Calculated properties

Crystal & Theory & Calculated band gap [eV] & measured \\
\hline
wurtzite cadmium telluride & HSEsol & 1.55 & CdTe (P63mc): band gap 1.47 eV (film, UV-Vis absorption) \\